EAM (force field) run on WPt₃ (I4/mmm), external pressure of 5 GPa finished: average volume per atom = 16 Å^3/atom
r2SCAN+D3(BJ) run on Cd₄MgBeSe₅Te (Cm) finished: average volume per atom = 27 Å^3/atom
DFT-HSE06 run on Rh₂PdAuNi₄Ge₄ (I4mm), (001) biaxial strain, ε = +0.8% finished: average volume per atom = 13 Å^3/atom
DFT-HSE06 run on HfTiOS (P6₃mc) finished: average volume per atom = 13 Å^3/atom
DFT (LDA) run on L12 TiIr₃ finished: average volume per atom = 14 Å^3/atom; vs experiment: volume 14.21 Å³/atom (diffraction)
DFT-r2SCAN run on InCdSb (P6₃mc) finished: average volume per atom = 28 Å^3/atom
GFN1-xTB (tight binding) run on rock-salt BeTe finished: average volume per atom = 17 Å^3/atom
MACE-MPA-0 (machine-learned potential) run on Sr₂AgAl (Fm3̄m) finished: average volume per atom = 32 Å^3/atom
DFT-PBEsol run on Ti₃Mo₂Rh (P4/mmm) finished: average volume per atom = 15 Å^3/atom
DFT-r2SCAN run on ZnHfN₂ (I4̄2d) finished: average volume per atom = 13 Å^3/atom
DFT-HSE06 run on FePt₃ (I4/mmm) finished: average volume per atom = 15 Å^3/atom; vs experiment: FePt3 (Pm-3m): volume 14.42 Å³/atom (diffraction)
PET-MAD-S 1.6 (machine-learned potential) run on CsAuZrF₆ (C2) finished: average volume per atom = 22 Å^3/atom
HISS run on NiAs-type TiSe, (112̄0) biaxial strain, ε = +1% finished: average volume per atom = 17 Å^3/atom; vs experiment: unstrained TiSe (P63/mmc): volume 17.06 Å³/atom (diffraction)
SevenNet-l3i5 (machine-learned potential) run on Al2In3P4Sb (R3m) finished: average volume per atom = 26 Å^3/atom
AM05 run on MgLu₂GeO₆ (R3) finished: average volume per atom = 11 Å^3/atom
DFT-HSE06 run on Y₅In (P4/mmm) finished: average volume per atom = 31 Å^3/atom
DFT-PBEsol run on InGaAl₃N₅ (R3m) finished: average volume per atom = 12 Å^3/atom
r2SCAN+SOC run on La₂GeSi (Pmc2₁) finished: average volume per atom = 26 Å^3/atom
r2SCAN+rVV10 run on BaMg2P2 (I4/mmm) finished: average volume per atom = 24 Å^3/atom
DFT-r2SCAN run on Sn₇Si₉ (R3m) finished: average volume per atom = 26 Å^3/atom
DFT-r2SCAN run on β-cristobalite SiO₂ (I4̄2d) finished: average volume per atom = 15 Å^3/atom; vs experiment: SiO2 (P3121): volume 12.58 Å³/atom (diffraction)
SevenNet-l3i5 (machine-learned potential) run on Li₅AlO₄ (P2/m) finished: average volume per atom = 8 Å^3/atom; vs experiment: Li5AlO4 (Pmmn): volume 9.36 Å³/atom (diffraction)
HSE06+D3(BJ) run on In₂Ga₂STeSe₂ (Pm) finished: average volume per atom = 26 Å^3/atom
r2SCAN+rVV10 run on YCo₂SiP (I4mm) finished: average volume per atom = 14 Å^3/atom
DFT-r2SCAN run on ScZrIn (Cmcm) (remark: doubtful: a missing or small moment may come from starting with too little spin, or none) finished: average volume per atom = 23 Å^3/atom
DFT (LDA) run on SnI₂ (R3̄m) finished: average volume per atom = 38 Å^3/atom
PET-OMAD-S (machine-learned potential) run on Pd2PtIn3 (P-3m1) finished: average volume per atom = 17 Å^3/atom
DFT-r2SCAN run on PbHg2ZnTe4 (P3m1) finished: average volume per atom = 36 Å^3/atom
DFT-r2SCAN run on NaInI₄ (I4̄) finished: average volume per atom = 50 Å^3/atom; vs experiment: NaInI4 (P21/c): volume 42.34 Å³/atom (diffraction)
MACE-MPA-0+D3(BJ) (machine-learned potential) run on MgCd₂S₃ (P3̄m1) finished: average volume per atom = 19 Å^3/atom
DFT-r2SCAN run on Mg2NiAg (Fm-3m) finished: average volume per atom = 16 Å^3/atom
AM05 run on Mg2TaAlB8 (P6/mmm) finished: average volume per atom = 9 Å^3/atom